Computed values

Crystal & Space group & Functional & Remark & Result & experiment \\
\hline
BaThTi2O6 & Pmc21 & r2SCAN+U & - & mean atomic volume 13.0 Å³ per atom & - \\
ZrSnSeS2 & #62 & r2SCAN+rVV10 & - & mean atomic volume 24.8 Å³ per atom & - \\
ErMo2Al4 & #139 & r2SCAN & 4f moments left out & magnetic moment 0.00 Bohr magnetons per atom & - \\
LiBH2S & #67 & r2SCAN & - & magnetic moment 0.00 Bohr magnetons per atom & - \\
AlPuO2(OH)4·2H2O & #5 & r2SCAN+rVV10 & - & ΔHf -1.73 eV per atom & - \\
U2AsP & #10 & r2SCAN & - & ΔHf -1.25 eV per atom & - \\
VPO4 & #82 & r2SCAN+U & - & mean atomic volume 16.7 Å³ per atom & VPO4 (Cmcm): volume 10.65 Å³/atom (diffraction) \\
normal spinel MnGa2O4 & - & r2SCAN+U & - & theoretical density 5.68 g/cm³; formation energy with respect to competing phases -48 meV per atom & - \\